Si (Ia-3) (+1.5% biaxial strain in the (001) plane) was studied in DFT-LDA, where its atomic volume equals 18 Å3/atom. In the lab, unstrained Si (Ia-3) shows a volume of 18.26 Å³/atom (diffraction). Within optB88-vdW, AlGaInSb3 (P3m1) is found to have a C44 of 21.61 GPa, a polycrystalline Poisson's ratio ν (Hill average) of 0.260, a Vickers hardness predicted by an empirical model of 3.593 GPa, a speed of sound (longitudinal, polycrystalline) of 3.870 km s⁻¹, a v_t (polycrystal) of 2.205 km s⁻¹ and a θ_D^el of 228.4 K. Within HSE06@PBE, C2Li3Si (Imm2) is found to have a calculated E_g of 1.8 eV. Within PET-OMat-S (machine-learned potential), CoCr2O4 (F-43m) (-2.25% (111) biaxial strain) is found to have a ΔE vs. the undeformed cell of 11.01 meV/atom and a mean in-plane stress σ_∥ (positive = tensile) of -7.177 GPa. GeMgO6Zn3 (R3m) was studied in rigid-ion Morse (force field) (remark: without LO-TO splitting), where its top zone-centre optical mode equals 831 cm^-1. rhombohedral Sb (under biaxial strain of -1.5% in the (0001) plane, other dimensions fixed) was studied in PET-OMAD-S (machine-learned potential) (remark: without LO-TO splitting), where its top zone-centre optical mode equals 134 cm^-1. Experiment gives Sb (R-3m) a highest zone-centre phonon of 150 cm⁻¹ (at room temperature, by Raman spectroscopy, on crystalline antimony of 99.999% purity). P4Zn (P41212) (under uniaxial strain of +2.4% in the [100] direction) was studied in LAK (remark: doubtful), where its directionally averaged hole effective mass (harmonic mean) equals 0.570 m_e. Al4IrPt3 (R3) (under uniaxial strain of +1% in the [0001] direction) was studied in r²SCAN+rVV10, where its calculated E_g equals 0.0 eV.